Computed values

HSE predicts that trirutile-type Al2TeO6 has a calculated energy gap of 4.4 eV.

r²SCAN gives PrCoSi (space group P4/nmm) a V/N of 19 Å3/atom.

r²SCAN predicts that Gd2FeN3 (space group Immm) has a shear elastic modulus of 113 GPa and an E-modulus of 281 GPa.

r²SCAN predicts that Ru13Ir14 (space group Fm-3m) has a weighted surface energy of the Wulff shape of 2.55 J m-2, a flatness of the equilibrium crystal shape of 1, an elongation of the equilibrium crystal habit of 1 and a formation energy at a particle size of 5 nm of 0.289 eV/atom.

r²SCANh predicts that Lu3AlC3 (space group Pnma) has a net spin moment of 0.0 μB per atom.

r²SCAN+rVV10 gives Ir8As8Te3Se5 (space group P1) a compression modulus of 164 GPa.

r²SCAN+U+rVV10 gives Co3O4 (space group C2/m) a compression modulus of 177 GPa. Experiment gives Co3O4 (Fd-3m) a bulk modulus of 190 GPa.

GGA-PBEsol predicts that Sc2Mo2AlC2Cl (space group P63/mmc) has a ΔH_f of -0.7 eV/atom.

r²SCAN predicts that Mg4W3TeO16 (space group P2) has a net spin moment of 0.0 μB per atom.

r²SCAN+rVV10 predicts that HgOS (space group P1) has a V/N of 19 Å3/atom.

HSEsol predicts that Li6Sn8SbBr24 (space group C2/c) has a V/N of 32 Å3/atom.

HSE gives TlGd4Al3Ta2O16 (space group P21/c) a calculated energy gap of 4.3 eV.

r²SCAN predicts that a (010) slab of ZnAl2SiN4 (space group Pmc21) (remark: may be polar) has a γ_surf of 2.7 J m-2.

GGA-PBEsol predicts that Ta2Co3Ga (space group P63/mmc) has a density ρ of 13.19 g/cm3, a ΔE vs. competing phases of 14 meV atom⁻¹ and an electronic DOS g(E_F) of 1.19 per eV per atom.

r²SCAN gives Bi3AsO6 (space group P-1) a ΔE vs. competing phases of 28 meV atom⁻¹.

r²SCAN predicts that KSr3GeSe3 (space group P-42m) (spin-unpolarized) has a ΔH_f of -1.8 eV/atom.

r²SCAN+rVV10 predicts that Hg2CdS3 (space group Cmc21) has a compression modulus of 62 GPa.

RPBE predicts that the (110) surface of YNi4Si (space group Cmmm) has a DFT (RPBE) adsorption energy for N* of -0.95 eV.

HSE06+D3 predicts that PbIBr (space group Pca21) has a net spin moment of 0.0 μB per atom.

r²SCAN predicts that La12Nb4O27Se (space group P1) has a net spin moment of 0.0 μB per atom.

r²SCAN+rVV10 gives Li2ZnSe2 (space group P-4m2) a ΔH_f of -1.1 eV/atom.

r²SCAN predicts that (NH4)3Zn5In2F15 (space group C2) has a density ρ of 4.30 g/cm3, a ΔE vs. competing phases of 19 meV atom⁻¹ and an atomization energy per atom of 3.51 eV/atom.

HSE predicts that BeCr2O4 (space group Pnma) has a V/N of 9 Å3/atom.

r²SCAN+rVV10 gives CsH2S3 (space group P1) a density ρ of 2.52 g/cm3, a ΔE vs. competing phases of 35 meV atom⁻¹ and an atomization energy per atom of 2.95 eV/atom.